We ran WC on AuZn3 (P-6m2) and found that its cell volume per atom is 14.8 Å³/atom. Measurements on AuZn3 (Pm-3n) find a volume of 15.43 Å³/atom (diffraction).

When LiBaBi (P6̄2m) (uniaxial [0001] strain of +1%) is calculated with DFT (PBE), the cell volume per atom is 34.5 Å³/atom.